First-principles data

| Crystal | Symmetry | System | Method | Remark | Result | lab value |
|---|---|---|---|---|---|---|
| SnSi11 | C222 | -1.5% biaxial strain in the (001) plane | r2SCAN | - | D(E) averaged from about 0.4 eV below to about 0.4 eV above E_F 0.338 states/eV per atom; mean biaxial stress (tension positive) -3.610 GPa | - |
| 8H-ZnS | P63mc | -1.2% biaxial strain in the (0001) plane | Stillinger-Weber (force field) | - | atomic volume 19.6 Å3/atom | unstrained ZnS (8-layer polytype, P63mc): volume 19.71 Å³/atom (diffraction) |
| ordered In0.4Ga0.4Al0.2N | I-4m2, tetragonal | - | PBEsol | - | conduction-band effective mass 0.11 m_0 | - |
| Ba2LaTaO6 | R-3 | - | r2SCAN | doubtful: it includes the strain energy of another functional's geometry | formation enthalpy -3.40 eV/atom | - |
| wurtzite carborundum | - | - | PBE+D3(BJ) | - | atomic volume 10.3 Å3/atom | volume 10.34 Å³/atom (diffraction) |
| rock-salt lithium chloride | - | - | PBE | - | a 5.142 Å; density 2.071 g cm⁻³; mean distance to the closest neighbouring atom 2.571 Å; shortest distance between lithium and a neighbouring atom 2.571 Å | a = 5.14 Å (298 K), density 2.068 g/cm³ (rock salt, 295 K, X-ray density) |
| Pt3NiGe2Si2 | Pm, monoclinic | +3% shear strain between [010] and [100] | PBE | - | theoretical band gap 0.00 eV | - |
| MgBe2H6 | C222 | - | PET-MAD-S 1.6 (machine-learned potential) | - | formation enthalpy -0.05 eV/atom | - |